Computed values

[HSE06] mercury cadmium tin sulfide (HgCd₂SnS₄) in Cmmm: calculated band gap E_g = 0.0 eV
[r2SCAN+D3(BJ)] CdI2-type silicon(IV) sulfide in P3̄m1: mean atomic volume = 18 Å^3/atom; vs experiment: SiS2 (I-42d): volume = 21.34 Å³/atom (diffraction)
[TM] TiB₂ (titanium diboride) in P6/mmm, constrained to the CrB₂ lattice: calculated band gap E_g = 0.0 eV; vs experiment: unstrained TiB2 (P6/mmm): band gap = 0 eV (a metal, no gap)
[DD-RSH-CAM] Y2SSe2 in R3m: calculated band gap E_g = 3.1 eV
[HSE06] magnesium cadmium telluride (MgCd₃Te₄) in P4̄3m: calculated smallest direct gap = 1.965 eV
[r2SCAN] Sr-Ni-Au-Al compound Sr₂NiAuAl₄ in Amm2, (001) plane strained biaxially by -2%: longest Al–X distance (X = first-shell neighbor) = 2.965 Å, ε_zz (z normal to the (001) plane) = 1.395 %
[DD-r2SCANH] CO (carbon monoxide) in Pnma, pressurized to 2 GPa: calculated smallest direct gap = 10.38 eV
[PBEsol0] CBr₃F (fluorotribromomethane) in Pnma: calculated smallest direct gap = 5.406 eV
[WC] Ti-Ag-Al compound Ti₂AgAl₃ in P6₃/mmc: calculated band gap E_g = 0.0 eV
[PET-MAD-S 1.6 (machine-learned potential)] strontium tantalum oxide (Sr₂TaO₄) in I4/mmm, uniaxial strain ∥ [100]: +3%: energy difference ΔE with respect to the unstrained lattice = 8.807 meV atom⁻¹, uniaxial tensile stress (negative in compression) = 6.286 GPa
[r2SCAN] CSn₄ in I4₁/amd (remark: doubtful): density of states N(E) averaged over approximately E_F ± 0.2 eV = 0.242 states/eV per atom
[PET-OMAD-S (machine-learned potential)] Ga₄SSe₅ in C2/m: G_H = 18.62 GPa, isotropic Young's modulus in the Voigt–Reuss–Hill (VRH) scheme = 48.31 GPa, VRH Poisson's ratio = 0.297, polycrystalline longitudinal sound velocity = 3.404 km s⁻¹, transverse elastic wave velocity in the polycrystal = 1.829 km s⁻¹, Debye temperature from elastic constants = 220.2 K